Simulation summary

Crystal	Symmetry	Case	Functional	Remark	Highest optical phonon frequency at Γ [cm-1]	measured
BeTe	P-3m1, #164	-	rev-vdW-DF2	without LO-TO splitting	469	BeTe (F-43m): highest zone-centre phonon 461 cm⁻¹ (film, Raman scattering)
CaAgF4	I4/mcm	-	PET-MAD-S 1.6 (machine-learned potential)	without LO-TO splitting	444	-
Fr2LaInI6	Fm-3m	-	PET-MAD-S 1.6 (machine-learned potential)	without LO-TO splitting	128	-
S5Sn4	I4/m, #87	-	HSE06	without LO-TO splitting	211	-
AlGa2Li3O6	C2/m, #12	-	MACE-MPA-0 (machine-learned potential)	without LO-TO splitting	591	-
GaMg4NbO8	F-43m, #216	-	GGA-PBEsol	without LO-TO splitting	821	-
CsRbTe	F-43m	-	PET-OMAD-S (machine-learned potential)	without LO-TO splitting	77	-
Be2N2Sr	I4/mcm, #140	-	PET-OMAD-S (machine-learned potential)	without LO-TO splitting	1046	-
zincblende BeS	-	under biaxial strain of +2% in the (110) plane, other dimensions fixed	GGA-PBEsol	without LO-TO splitting	555	-
YPt	P63/mmc	-	HSE06	without LO-TO splitting	183	-
Sn3S5Se	P31m	+0.75% biaxial strain in the (0001) plane	rVV10	without LO-TO splitting	298	-
BaF6Si	Fm-3m, #225	-	r²SCAN+D4	without LO-TO splitting	710	-
Ga2Al3N5	I4/mmm	at 8 GPa	r²SCAN	without LO-TO splitting	826	-
S2Se2Te3Zn7	C2/m, #12	lattice parameters set to Sn7S2Se2Te3 values	MACE-MPA-0 (machine-learned potential)	without LO-TO splitting	334	-
Fe3Ga	Immm, #71	+2% uniaxial deformation along [010], cell otherwise fixed	PET-OMat-S (machine-learned potential)	without LO-TO splitting	268	-
Br2CaCl4SbTl	C2, #5	+3% uniaxial deformation along [001], cell otherwise fixed	GGA-PBEsol	without LO-TO splitting	233	-
Zr2Sn	I4/mmm	-	MACE-MPA-0 (machine-learned potential)	without LO-TO splitting	175	-
C7Mo2Si2Ti3	R3m, #160	-0.75% equibiaxial strain in (0001)	SevenNet-0 (machine-learned potential)	without LO-TO splitting	785	-
CaSc2Pd3	P4/mmm	on the lattice of CaSc2Ni3	SevenNet-l3i5 (machine-learned potential)	without LO-TO splitting	268	-
Hf4CN	Cmmm	-	GGA-PBEsol	without LO-TO splitting	637	-
AgLaNaY	P4mm, #99	-	optPBE-vdW	without LO-TO splitting	167	-
NaH2I	Pmmn	-	r²SCAN+D3(BJ)	without LO-TO splitting	4385	-
Cu2GaRh	P4/mmm, #123	+3% uniaxial deformation along [110], cell otherwise fixed	r²SCAN	without LO-TO splitting	231	-
Ti2Sn	I4/mmm	-	r²SCAN	without LO-TO splitting	268	-